Computed values

According to DFT (r2SCAN), rhombohedral VCo2Si3 in R3m, No. 160 (+1.5% uniaxial strain along [0001]) has a volume per atom of 13 Å3/atom. According to DFT (r2SCAN), rhombohedral Sc4NiPt2Pd in R-3m, No. 166 has a volume per atom of 17 Å3/atom. According to DFT (LDA), monoclinic Cs2Rb2AuBr2Cl in P2/m, No. 10 has a volume per atom of 39 Å3/atom. Experiment gives Cs3AuGe4 (Pmmn) a volume of 35.69 Å³/atom (diffraction). According to DFT (r2SCAN), orthorhombic Cs3AuGe4 in Pmmn, No. 59 has a volume per atom of 37 Å3/atom. At the SevenNet-0 (machine-learned potential) level, tetragonal Sr2AlBiO6 in I4/m, No. 87 shows a volume per atom of 13 Å3/atom. Experimentally, P (Cmce) has a volume of 19.03 Å³/atom (293 K, diffraction). According to r²SCAN+D3(BJ), P in R-3m has a volume per atom of 26 Å3/atom. According to PET-OMat-S (machine-learned potential), Lu2GeSe in R-3m has a volume per atom of 24 Å3/atom. At the DFT-PBEsol level, orthorhombic ErFeC2 in Amm2, No. 38 shows a volume per atom of 12 Å3/atom.